First-principles data

| crystal | symmetry | case | method | remark | result | lab value |
|---|---|---|---|---|---|---|
| Ba2MgPd | R3m | - | optB88-vdW | - | volume per atom 39.2 Å^3/atom | - |
| Ga3N2Sb | Cm | - | HISS+SOC | - | calculated E_gap 0.00 eV | - |
| In4Al3N6As | R3m | - | PET-OMAD-S (machine-learned potential) | - | K_0 128 GPa | - |
| Ba2TaS2Se2 | I4/mmm | - | rMS-RPBEl | - | calculated E_gap 0.00 eV | - |
| NaAg3ZrTe4 | P-43m | - | r²SCAN+rVV10 | - | E_form -0.56 eV atom⁻¹ | - |
| Ti3PtN | Pm-3m | - | HSE06 | - | volume per atom 13.4 Å^3/atom | - |
| Ta3W6NbNi2 | Immm | - | PBEsol | without LO-TO splitting | highest phonon wavenumber at q = 0 (without LO–TO splitting) 250 cm-1 | - |
| WNi2Au | P4/mmm | - | HSE06 | - | calculated E_gap 0.00 eV | - |
| VIrO4 | Cmmm | - | PBEsol+SOC | - | net spin moment 0.11 μB/atom | - |
| Mg2Cd4S3Se3 | P3m1 | - | PBEsol+D3 | - | volume per atom 25.0 Å^3/atom | - |
| Cu3Au-type TiPt3 | - | +1% uniaxial deformation along [111] | PET-OMat-S (machine-learned potential) | without LO-TO splitting | highest phonon wavenumber at q = 0 (without LO–TO splitting) 171 cm-1 | - |
| In2Ga2PAs3 | P3m1 | at 2 GPa | r2SCAN | - | min. optical phonon freq. at Γ (imag. as negative) 38.97 cm-1 | - |
| Li2GeSe2Te | Imm2 | - | r2SCAN | - | maximum distance from Te to its first-shell neighbors 2.868 Å | - |
| AlSiCN | P3m1 | at 8 GPa | PET-MAD-S 1.6 (machine-learned potential) | - | volume per atom 10.0 Å^3/atom | - |
| Hf3ZrO8 | P2/m | - | HSE06 | - | calculated E_g (direct) 5.419 eV | - |
| MgGa2Se4 | I-4 | - | PBEsol | - | static relative permittivity 9.8 | - |
| Cs2TiBr5I | I4mm | - | r2SCAN | without LO-TO splitting | highest phonon wavenumber at q = 0 (without LO–TO splitting) 252 cm-1 | - |
| Ag2FeBr4 | Cmmm | - | HISS | doubtful: the cells may be in different spin or electronic states, so their differences needn't come from the stated change | calculated E_gap 3.02 eV | - |
| Sc3Pd2Ni | P4/mmm | -2% uniaxial deformation along [110] | r²SCAN+SOC | doubtful | total energy per atom referenced to zero strain 2.334 meV atom⁻¹ | - |
| TaPt2 | Immm | - | PET-MAD-S 1.6 (machine-learned potential) | - | K_0 219 GPa | - |
| ZrNi2Si2 | I4/mmm | +0.75% uniaxial deformation along [001] | r²SCAN+rVV10 | - | volume per atom 13.5 Å^3/atom | unstrained ZrNi2Si2 (I4/mmm): volume = 13.61 Å³/atom (diffraction) |
| TaTiN | P-3m1 | - | HSE06 | doubtful: it includes the strain energy of another functional's geometry | E_form -1.21 eV atom⁻¹ | - |
| rammelsbergite (nickel diarsenide) | Pnnm | - | PBEsol | without LO-TO splitting | highest phonon wavenumber at q = 0 (without LO–TO splitting) 297 cm-1 | - |
| ReRhCoSi | F-43m | - | HSE06 | - | K_0 233 GPa | - |
| Cs2Na2HgP2 | R-3m | - | r²SCAN+D3(BJ) | - | static relative permittivity 8.5 | - |
| CdZnSeTe | P3m1 | -3% equibiaxial strain in (0001) | r2SCAN | - | min. optical phonon freq. at Γ (imag. as negative) 21.99 cm-1 | - |
| Li2InAlSe3S | Cm | - | r²SCAN+D3(BJ)-ATM | doubtful | hole effective mass (harmonic mean over directions) 0.979 m0 | - |
| Rb4SSe | P4/mmm | - | HSE06 | doubtful | hole effective mass (harmonic mean over directions) 2.578 m0 | - |
| Al3AsSb2 | Imm2 | - | LDA | doubtful: it includes the strain energy of another functional's geometry | E_form -0.24 eV atom⁻¹ | - |
| Ta4ZrNbW2Co4 | Amm2 | +1.5% biaxial strain in the (001) plane | PET-OMAD-S (machine-learned potential) | - | volume per atom 15.1 Å^3/atom | - |
| GeZr2O6 | Cm | - | r²SCAN+D3(BJ) | without LO-TO splitting | highest phonon wavenumber at q = 0 (without LO–TO splitting) 798 cm-1 | - |
| C11b Cr2Al | - | - | PET-OMat-S (machine-learned potential) | - | E_form -0.13 eV atom⁻¹ | formation enthalpy = -32.7 kJ/mol, or -0.113 eV/atom (C11) |